Compound  Space group  Case  experiment  Theory  Remark  Result
triclinic CuF6Ge  P-1  -1% biaxial strain in the (001) plane  -  WC  -  largest spin moment on one atom 0.721 μB
trigonal Mg2O4Si  P-3m1  -  Mg2O4Si (forsterite, Pnma): size of the birefringence = 0.035 (at 589 nm); Mg2O4Si (olivine): refractive index = 1.651 (at 589 nm, mean index)  r²SCAN+D3(BJ)-ATM  -  mean electronic relative permittivity 2.711; long-wavelength refractive index (mean over directions) 1.646; birefringence (extraordinary less ordinary index) 0.025
hexagonal CLu2Zn  P6_3/mmc  -  -  PET-OMat-S (machine-learned potential)  -  shear modulus (Hill average) 32.95 GPa; Young's modulus (Hill average) 85.46 GPa; elastic constant C11 146.4 GPa; elastic constant C12 48.53 GPa; elastic constant C13 43.28 GPa; elastic constant C33 88.09 GPa
orthorhombic In3N7Sc4  Immm  -  -  HISS  -  calculated band gap 3.2 eV
orthorhombic MoS8TiW2  Pmm2  -  -  rVV10  without LO-TO splitting  highest zone-center phonon frequency 419 cm⁻¹
cubic Ni2SbZn  Fm-3m  -  -  r2SCAN meta-GGA  -  formation energy -0.1 eV per atom
tetragonal AgCdY2  P4/mmm  +2.4% biaxial strain in the (001) plane  -  DFT (PBEsol)  doubtful: differences from other cells or methods may come from unequal k-meshes, smearings or other settings; without LO-TO splitting  highest zone-center phonon frequency 151 cm⁻¹
orthorhombic AsGa2In2N3  Pmm2  -  -  BEEF-vdW  -  density of states within about 0.2 eV of the Fermi level 0.120 states/eV per atom
rhombohedral GeS3Sn  R-3  -  GeS3Sn (P21/c): volume = 24.47 Å³/atom (diffraction)  rVV10  -  volume 24 Å³ per atom
monoclinic S3Zr  P2_1/m  +2% uniaxial strain along [100]  -  HSE06+D3  -  volume 21 Å³ per atom
monoclinic BiInS3  P2_1/m  -  -  DFT (PBEsol)  -  formation energy -0.5 eV per atom
orthorhombic Cd2MgSe5Zn2  Imm2  -  -  HISS  -  calculated band gap 2.5 eV
cubic FeOSc3  Pm-3m  -1.5% biaxial strain in the (111) plane  -  LDA+SOC  -  net magnetic moment 0.2 μB per atom
rhombohedral As4SSc4Zn  R3m  -  -  PET-OMat-S (machine-learned potential)  -  lowest optical phonon at the zone centre (negative if imaginary) 13.09 cm⁻¹
rhombohedral C2HfMoW  R3m  -  -  DFT (PBEsol)  -  volume 12 Å³ per atom
trigonal Ga2STe  P-3m1  -  -  GW (G0W0@PBEsol)  -  calculated smallest direct gap 1.519 eV
tetragonal CuPt2Ti  I4/mmm  -  -  LDA (VWN)  -  density of states within about 0.2 eV of the Fermi level 0.439 states/eV per atom; mean Fermi velocity 4.862 10⁵ m/s
B5N2P2As  I-4m2  -  -  BEEF-vdW  -  calculated band gap 0.4 eV
trigonal AgLaMgP2  P3m1  -  -  mBJ  -  hole mass (harmonic mean over directions) 0.535 m_e
monoclinic Pd3Sn4  C2/m  -  -  SG4  -  formation energy -0.6 eV per atom
tetragonal Al3NbPd2  P4/mmm  -  -  DFT-LDA  -  density of states within about 0.2 eV of the Fermi level 0.339 states/eV per atom
orthorhombic Ga3InSb4  Pmm2  -  -  PET-OMat-S (machine-learned potential)  -  elastic Debye temperature 222.9 K
monoclinic HfK2Se3SnTe  Pm  -  -  r2SCAN meta-GGA  -  mean distance from Se to its 6 nearest neighbours 3.103 Å; mean distance from Te to its 6 nearest neighbours 3.217 Å
rhombohedral AlAs2Ga3P2  R3m  -  -  DFT-LDA  -  formation energy -0.4 eV per atom